Computed values

* fcc nickel: vdW-DF-cx elastic constant C12 179.2 GPa, elastic constant C44 141.9 GPa, largest spin moment on one atom 0.613 μB; vs measured: C12 = 147.3 GPa (cubic, single crystal, 298 K), C44 = 124.7 GPa (fcc), ordered moment = 0.6 μB (for Ni, reduced to saturation at 0 K)